Simulation summary

zinc-blende BP, -4.5% (111) biaxial strain / PET-OMAD-S (machine-learned potential) / atomic volume: 10.7 Å^3/atom [lab value: unstrained BP (F-43m): volume = 11.68 Å³/atom (diffraction)]